orthorhombic Cd2Hg3S3Se2 [Imm2, orthorhombic], +2.4% biaxial strain in the (001) plane, other dimensions held
functional: Stillinger-Weber (force field)
remark: without LO-TO splitting
top optical phonon: 342 cm⁻¹

rhombohedral GaAl4As5 [R3m, rhombohedral]
functional: PET-OMAD-S+D3(BJ) (machine-learned potential)
remark: without LO-TO splitting
top optical phonon: 390 cm⁻¹

C49 TiSi2 [Cmcm]
functional: DFT (PBEsol)
remark: without LO-TO splitting
top optical phonon: 466 cm⁻¹

CsCl-type potassium hydride, -2.4% biaxial strain in the (001) plane
functional: optPBE-vdW
remark: without LO-TO splitting
top optical phonon: 457 cm⁻¹

orthorhombic RaAu2F6 [Immm, orthorhombic]
functional: r2SCAN meta-GGA
remark: without LO-TO splitting
top optical phonon: 524 cm⁻¹

tetragonal Hg2SnSiAs4 [I-4, tetragonal], +1% biaxial strain in the (001) plane
functional: r2SCAN meta-GGA
remark: without LO-TO splitting
top optical phonon: 358 cm⁻¹

AgInTe2 [I-42d], -2.4% biaxial strain in the (100) plane
functional: DFT-LDA
remark: without LO-TO splitting
top optical phonon: 180 cm⁻¹
experiment: unstrained AgInTe2 (I-42d): highest zone-centre phonon 168 cm⁻¹ (far-infrared reflectivity)

InAl3P2As2 [Amm2]
functional: r2SCAN meta-GGA
remark: without LO-TO splitting
top optical phonon: 408 cm⁻¹

yuanjiangite (AuSn), +1% uniaxial strain along [11-20]
functional: PET-OMat-S (machine-learned potential)
remark: without LO-TO splitting
top optical phonon: 154 cm⁻¹

CaLa2Zn [P4/mmm], +1.6% biaxial strain in the (100) plane
functional: r2SCAN meta-GGA
remark: without LO-TO splitting
top optical phonon: 129 cm⁻¹

orthorhombic dicobalt carbide [Pnnm, orthorhombic]
functional: MACE-MPA-0 (machine-learned potential)
remark: without LO-TO splitting
top optical phonon: 501 cm⁻¹

monoclinic InGaB2P3Sb [Cm, monoclinic], on the lattice of InGaB2As3Sb
functional: DFT (PBEsol)
remark: without LO-TO splitting
top optical phonon: 613 cm⁻¹